Calculated properties

Q: What does HSE06 give for TlSbSe2 (P-1, no. 2)?
A: The calculated bandgap is 1.40 eV.
As measured, TlSbSe2 (monoclinic, P21) has a band gap of 0.82 eV (single crystal).

Task: estimate the HSE06 result for GdCl3 (P6_3/mmc, no. 194).
Answer: calculated bandgap 4.20 eV

Q: What does HSE06 give for RbPaS3 (I4/mcm, no. 140)?
A: The calculated bandgap is 2.11 eV.

Task: estimate the GW (G0W0 from r²SCAN) result for SnP2Se6 (C2, no. 5).
Answer: calculated bandgap 1.44 eV

Q: What does HSE06 give for K2LiAs (Cmcm, no. 63)?
A: The calculated bandgap is 1.27 eV.

Task: estimate the HSE06 result for Hf2TiN4 (Fd-3m).
Answer: calculated bandgap 1.65 eV

Q: What does r²SCAN+U give for NiCo3GeO8 (R3m, no. 160)?
A: The calculated bandgap is 0.00 eV.

Q: What does HSE06 give for MgGa2S4 (I-4, no. 82)?
A: The calculated bandgap is 3.91 eV.

Q: What does GW (G0W0 from r²SCAN) give for ZrO2 (P4_2/nmc, no. 137) (start: r²SCAN)?
A: The calculated bandgap is 6.01 eV.
Measurements on ZrO2 (P42/nmc) find a band gap of 5.8 eV (tetragonal).

Task: estimate the HSE06+D3 result for CdZnCl4 (P2/c).
Answer: calculated bandgap 5.26 eV

Q: What does HSE06 give for Rb3LuBr6 (P21/c)?
A: The calculated bandgap is 5.77 eV.

Task: estimate the HSEsol result for chalcopyrite LiGaSe2.
Answer: calculated bandgap 3.18 eV
Experiment gives it a band gap of 3.3 eV (powder, diffuse reflectance).

Q: What does HSE06 give for NaTlRe2O8 (I-4, no. 82)?
A: The calculated bandgap is 3.94 eV.

Task: estimate the r²SCAN+U result for Sr2TaMoO6 (I4/m, no. 87).
Answer: calculated bandgap 2.22 eV

Task: estimate the r²SCANh result for AgZn2BS4 (I-42m, no. 121).
Answer: calculated bandgap 3.10 eV

Task: estimate the r²SCAN+U result for FeThI5Br (P-1, no. 2).
Answer: calculated bandgap 2.08 eV

Q: What does HSE06 give for Rb4BiBr3 (I4_1/acd, no. 142)?
A: The calculated bandgap is 1.26 eV.

Q: What does HSE06 give for rhombohedral CrCl3 (R-3, no. 148)?
A: The calculated bandgap is 3.90 eV.
Experiment gives it an optical gap of 1.76 eV (single crystal, low-temperature absorbance).

Task: estimate the HSE06+D3 result for NaBiS2 (C2).
Answer: calculated bandgap 1.33 eV
Experiment gives NaBiS2 (alloy, Fm-3m) a band gap of 1.4 eV (nanostructure, optical absorption).

Q: What does r²SCAN+U+rVV10 give for Na2CrCl4 (P21/c)?
A: The calculated bandgap is 1.80 eV.

Q: What does r2SCAN give for W3MnB4 (Amm2, no. 38)?
A: The calculated bandgap is 0.00 eV.

Q: What does r²SCAN0 give for KMgCl3 (Pm-3m)?
A: The calculated bandgap is 7.19 eV.

Task: estimate the HSE06 result for RbTmS2 (R-3m) (remark: 4f levels left out).
Answer: calculated bandgap 3.16 eV

Q: What does HSE06 give for Lu2Hf4O11 (Cm)?
A: The calculated bandgap is 6.02 eV.

Task: estimate the HSE06 result for HgBr (I4/mmm, no. 139).
Answer: calculated bandgap 2.89 eV

Task: estimate the PBE result for Ca3Cu2Zn2P4 (P-3m1).
Answer: calculated bandgap 0.00 eV

Q: What does r²SCAN+rVV10 give for Bi2Te3 (C2/m, no. 12)?
A: The calculated bandgap is 0.34 eV.
Experimentally, Bi2Te3 (Sb2Te3 type) has a band gap of 0.13 eV (single crystal, 290 K, indirect, nearly intrinsic crystal, optical transmission).

Q: What does r²SCAN+rVV10 give for Cs3SeF (Pm-3m, no. 221)?
A: The calculated bandgap is 2.68 eV.

Task: estimate the r2SCAN result for SeS (C2, no. 5).
Answer: calculated bandgap 1.80 eV

Q: What does r²SCAN+rVV10 give for Cs3Bi2Br9 (R32, no. 155)?
A: The calculated bandgap is 3.65 eV.
In experiments on Cs3Bi2Br9 (layered vacancy-ordered triple perovskite, P-3m1), the optical gap is 2.58 eV (powder, 300 K, diffuse reflectance).

Q: What does an optimally tuned hybrid with spin-orbit coupling give for cubic KTaO3?
A: The calculated bandgap is 3.94 eV.
Experimentally, it has a band gap of 3.4 eV.

Task: estimate the HSE06 result for Ba2IF3 (P-3m1, no. 164).
Answer: calculated bandgap 5.94 eV